| formula | symmetry | system | observed | functional | volume [Å³ per atom] |
|---|---|---|---|---|---|
| Nb5Fe | P4/mmm | - | - | GGA-PBEsol | 16.3 |
| Cd4Hg2STe5 | P3m1 | - | - | AM05 | 33.2 |
| GaAlN2 | P4/mmm | 3 GPa | - | HSE | 8.7 |
| Na3H2At | I4/mmm | (001)-plane biaxial strain: +1% | - | MS-PBEl | 22.6 |
| Ta2NbRuN4 | Pmm2 | - | - | HSE | 10.6 |
| PtIrSi | F-43m | - | - | r²SCAN | 15.0 |
| InGa2AlAs4 | P-42m | - | - | LDA | 23.4 |
| RhAsSe | P2_13 | - | - | r²SCAN | 17.7 |
| CaSn3Se4 | Pm-3m | - | - | HISS | 26.9 |
| Pd | Fm-3m | -0.8% [111] uniaxial strain | unstrained Pd (Fm-3m): volume 14.75 Å³/atom (diffraction) | r²SCAN | 14.9 |
| Na2PbGeCl6 | R3 | - | - | HSE | 30.0 |
| PtSi2 | Fm-3m | - | - | GAM | 15.6 |
| Ti2N2S | I4/mmm | - | - | r²SCAN+SOC | 16.6 |
| Ba2TlVO6 | Fm-3m | - | - | SCAN | 14.0 |
| Hg2SiS4 | I-42m | - | - | r²SCAN | 24.8 |
| titanite-type CaGe2O5 | C2/c | (001)-plane biaxial strain: +2% | unstrained CaGe2O5 (P1): volume 11.28 Å³/atom (diffraction) | SevenNet-0 (machine-learned potential) | 12.2 |